Q: What does DFT (PBE) give for tetragonal rutile stannic oxide?
A: The calculated smallest direct gap is 0.635 eV.
In experiments on it, the band gap is 3.5 eV (rutile).

Task: estimate the PBE0@PBE result for Ba₂CdWO₆ (space group Fm3̄m, cubic) (at the lattice parameters of Ba₂MgWO₆).
Answer: calculated smallest direct gap 5.677 eV

Q: What does GFN1-xTB (tight binding) give for 2H-SiC (space group P63mc) (-0.8% biaxial strain in the (0001) plane)?
A: The calculated smallest direct gap is 4.177 eV.
In experiments on unstrained SiC (3C, F-43m), the smallest direct gap is 6.0 eV (298 K).

Task: estimate the DFT (PBEsol) result for hexagonal lithium peroxide.
Answer: calculated smallest direct gap 2.146 eV
As measured, LiO (P63/mmc) has an optical gap of 3.0 eV (powder, 295 K, UV/Vis diffuse reflectance).

Q: What does r2SCAN+D3(BJ) give for cubic perovskite lithium barium fluoride?
A: The calculated smallest direct gap is 7.360 eV.
When it is measured, the band gap is 9.8 eV.

Q: What does GW (G0W0 from PBE) give for cubic rubidium telluride?
A: The calculated smallest direct gap is 3.633 eV.

Task: estimate the GW (G0W0 from PBE) result for ScAl₂N₃ (space group P3m1, trigonal) (uniaxially strained by +3% along [0001]).
Answer: calculated smallest direct gap 4.138 eV

Task: estimate the PBE0@PBE result for cubic boron arsenide (space group F4̄3m, cubic) (at a pressure of 3 GPa).
Answer: calculated smallest direct gap 4.760 eV
Experimentally, BAs (zinc blende, F-43m) at ambient pressure has a smallest direct gap of 4.12 eV (300 K, spectroscopic ellipsometry).